First-principles data

PbSnS2 (lead tin sulfide) (C2/m), (010) face, 10.3-Å-thick slab by r2SCAN -> E_vac − EF 4.14 eV; vs observed: Sn0.5Pb0.5S (alloy, orthorhombic layered (SnS type), Pnma): work function 4.2 eV (film, (100) face, UPS)
intermetallic IrAg2Zn8 (Immm) by PBEsol -> lowest q = 0 optical phonon frequency ν_opt (minus sign if imaginary) 32.97 cm^-1
intermetallic MgYRh(001) surface (Pnma), 12.7-Å-thick slab by r2SCAN+SOC -> E_vac − EF 3.12 eV
KCNSe(010) surface (P21/c), 3.7-Å-thick slab by HSE06 -> average nearest-neighbour interatomic distance 1.728 Å, film thickness t from the outermost nuclear positions 3.225 Å, shortest nearest-neighbor distance 1.170 Å
delafossite AlAgO2 (R-3m) by r2SCAN+rVV10 -> calculated largest Eg near the Fermi energy 1.867 eV, calculated occupied-unoccupied gap 1.867 eV; vs observed: band gap 3.2 eV (3-layer polytype, powder, diffuse reflectance)
ScPd6Ga2 (C2/m), (010) surface, 4.5 Å film by r2SCAN+SOC (remark: doubtful: it includes the strain energy of another functional's geometry) -> E_surf 1.20 J/m²
monoclinic NbDyO4 by HSEsol -> maximum site-projected spin moment 4.940 μ_B
MnHg15S16 (I-43m) by r2SCAN -> calculated occupied-unoccupied gap 0.000 eV